{"formula": "tetragonal ScVCu4Ga2", "sg": "P4/mmm", "xc": "rMS-RPBEl", "remark": "not the ground state", "magnetic moment per atom [μB/atom]": 0.31}
{"formula": "trigonal CuZrF6", "sg": "P-3", "xc": "rev-vdW-DF2", "magnetic moment per atom [μB/atom]": 0.12}
{"formula": "orthorhombic MgLa2Co2", "sg": "Cmmm", "case": "uniaxially strained by +2.4% along [001], zero transverse strain", "xc": "DFT-PBEsol", "magnetic moment per atom [μB/atom]": 0.29}
{"formula": "tetragonal Co5Mo3", "sg": "P4/mmm", "xc": "DFT-r2SCAN", "remark": "not the ground state", "magnetic moment per atom [μB/atom]": 0.86}
{"formula": "monoclinic FeCoPdNi", "sg": "P2/m", "case": "biaxially strained by +0.5% in the (001) plane", "measured": "unstrained Fe0.25Co0.25Ni0.25Pd0.25 (alloy, Fm-3m): saturation moment per atom 1.478 μB (magnetization isotherm at 50 K)", "xc": "AM05", "magnetic moment per atom [μB/atom]": 1.37}
{"formula": "tetragonal Mn2Cu3", "sg": "I4/mmm", "case": "in the unit cell of Mn2Au3", "xc": "BEEF-vdW", "magnetic moment per atom [μB/atom]": 1.68}
{"formula": "monoclinic NiB2O4", "sg": "C2/c", "case": "all spins aligned parallel", "xc": "DFT-r2SCAN", "magnetic moment per atom [μB/atom]": 0.29}
{"formula": "trigonal BaSrCo4O8", "sg": "P-3", "case": "+1.5% uniaxial strain parallel to [0001]", "xc": "DFT-r2SCAN", "magnetic moment per atom [μB/atom]": 0.00}
{"formula": "D022 VPt3", "measured": "saturation moment per atom 0.025 μB (4.2 K, high-field magnetization to 150 kOe)", "xc": "DFT-HSE06", "magnetic moment per atom [μB/atom]": 0.29}
{"formula": "tetragonal Tl2MnSiS4", "sg": "I-42m", "case": "in the unit cell of Tl2MnSiSe4", "xc": "HISS", "magnetic moment per atom [μB/atom]": 0.00}
{"formula": "rhombohedral RbFeF6", "sg": "R-3m", "xc": "DFT-HSE06", "magnetic moment per atom [μB/atom]": 0.38}
{"formula": "MnPtS4", "sg": "C2/m", "xc": "rev-vdW-DF2", "magnetic moment per atom [μB/atom]": 0.47}
{"formula": "MnN2Se2", "sg": "C2/m", "case": "spins up-up-down", "xc": "rMS-RPBEl", "magnetic moment per atom [μB/atom]": 0.19}
{"formula": "Co4CuIn", "sg": "F-43m", "case": "spins tetrahedral", "xc": "DFT (LDA)", "magnetic moment per atom [μB/atom]": 0.00}
{"formula": "trigonal TlNiInF6", "sg": "P312", "case": "in the unit cell of TlNiGaF6", "xc": "SCAN+rVV10", "magnetic moment per atom [μB/atom]": 0.22}
{"formula": "TaCrIr6", "sg": "P4/mmm", "xc": "DFT-r2SCAN", "magnetic moment per atom [μB/atom]": 0.20}
{"formula": "tetragonal MnPt3Ni12", "sg": "P4/mmm", "xc": "DFT-r2SCAN", "magnetic moment per atom [μB/atom]": 0.89}
{"formula": "rhombohedral CoNiCl6", "sg": "R-3m", "xc": "DFT (LDA)", "magnetic moment per atom [μB/atom]": 0.12}
{"formula": "hexagonal Ni7Sn", "sg": "P-6m2", "case": "biaxially strained by -2.4% in the (0001) plane", "xc": "SCAN+rVV10", "magnetic moment per atom [μB/atom]": 0.44}
{"formula": "TiNbCo4", "sg": "P4122", "xc": "optPBE-vdW", "magnetic moment per atom [μB/atom]": 0.24}
{"formula": "tetragonal Pd3Co3Ni", "sg": "I4mm", "xc": "DFT-r2SCAN", "magnetic moment per atom [μB/atom]": 1.07}
{"formula": "VPt2S6", "sg": "P-3m1", "case": "at 2 GPa", "xc": "DFT (LDA)", "magnetic moment per atom [μB/atom]": 0.13}
{"formula": "trigonal Co3CuAl2", "sg": "P3m1", "case": "6 GPa", "xc": "DFT-r2SCAN", "magnetic moment per atom [μB/atom]": 0.78}
{"formula": "trigonal Co9CuSn2", "sg": "P-3m1", "xc": "DFT-PBEsol", "magnetic moment per atom [μB/atom]": 1.03}